PBEsol predicts that Cd3MgS2Se2 [Cmmm] (-0.5% uniaxial strain along [010]) has a mean atomic volume of 20 A^3/atom. PBEsol gives ScNiAl2 [Cmcm] a mean atomic volume of 16 A^3/atom. SevenNet-0 (machine-learned potential) gives NaBaCdSb [P4_2/mmc, tetragonal] a mean atomic volume of 33 A^3/atom. WC predicts that D022 VAl3 has a mean atomic volume of 15 A^3/atom. HSE06+D3 gives YZnPS [R-3m, rhombohedral] a mean atomic volume of 22 A^3/atom. GFN1-xTB (tight binding) gives Ga4NP3 [P3m1] (+1% uniaxial strain along [1-100]) a mean atomic volume of 20 A^3/atom. rVV10 gives SnReS4 [C2/m, monoclinic] (2 GPa) a mean atomic volume of 20 A^3/atom. PET-OMat-S (machine-learned potential) gives Nb3VPt4Si4 [Pm, monoclinic] a mean atomic volume of 15 A^3/atom. PBEsol gives CuPS3 [P1, triclinic] a mean atomic volume of 20 A^3/atom. MACE-MPA-0 (machine-learned potential) predicts that Sc4RhCo2Hg [R-3m] (-1.2% biaxial strain in the (0001) plane) has a mean atomic volume of 17 A^3/atom. r²SCAN+rVV10 gives PbSe [I4/mmm, tetragonal] a mean atomic volume of 29 A^3/atom. In experiments on PbSe (Fm-3m), the volume is 28.67 Å³/atom (298 K, diffraction). r2SCAN gives BaZnO2 [P3_121, trigonal] (uniaxial strain ∥ [0001]: -1%) a mean atomic volume of 17 A^3/atom. Experiment gives unstrained BaZnO2 (P3121) a volume of 17.00 Å³/atom (diffraction).